| Compound | Symmetry | Case | Theory | Remark | Result | lab value |
|---|---|---|---|---|---|---|
| Li2NbPO6 | R3 | - | SevenNet-l3i5 (machine-learned potential) | without LO-TO splitting | highest phonon wavenumber at q = 0 (without LO–TO splitting) 789 cm-1 | - |
| Ba2HfZrO6 | Fm-3m | +0.5% biaxial strain in the (001) plane | DFT (PBEsol) | - | E_strained − E_unstrained 0.731 meV per atom; half-trace of the in-plane stress tensor (compression negative) 1.829 GPa | - |
| tetragonal spinel lithium zinc niobate | - | - | SevenNet-0 (machine-learned potential) | - | V/N 11.6 A^3/atom | volume 11.09 Å³/atom (diffraction) |
| magnesium silicon nitride | P3m1, no. 156 | - | PET-OMat-S+D3(BJ) (machine-learned potential) | - | V/N 10.8 A^3/atom | - |
| Cu2ScAl3O8 | R-3m | - | MACE-MPA-0 (machine-learned potential) | - | elastic modulus C44 55.58 GPa; VRH Poisson's ratio 0.314; polycrystalline P-wave velocity 7.622 km/s; polycrystalline transverse sound velocity 3.972 km/s; elastic-constant Debye temperature TD 608.4 K | - |
| Co3Ag | I4/mmm, no. 139 | opposite spins on successive (100) layers | DFT (PBE) | - | mass density 9.177 g/cm3; average nearest-neighbor distance 2.411 Å | - |
| LiCH3O3 | Pna21, no. 33 | biaxial ε∥ = -1.5%, (001) plane | PBE+D3(BJ) | - | a-axis length 9.769 Å; unit-cell parameter c 4.883 Å; mass density 1.546 g/cm3; average nearest-neighbor distance 1.207 Å; shortest center-to-vertex distance in the H coordination polyhedron 0.990 Å; maximum distance from H to its first-shell neighbors 1.109 Å | LiCH3O3 (Pna21): a = 9.989, b = 6.504, c = 4.856 Å (X-ray diffraction, on the paper's own axes) |
| AgCuO | Cmme | +1.2% uniaxial strain along [001] | DFT (PBE) | - | a-axis length 6.032 Å; length of lattice vector b 7.480 Å; unit-cell parameter c 4.196 Å; mass density 6.576 g/cm3; average nearest-neighbor distance 1.936 Å; shortest center-to-vertex distance in the Cu coordination polyhedron 1.829 Å | - |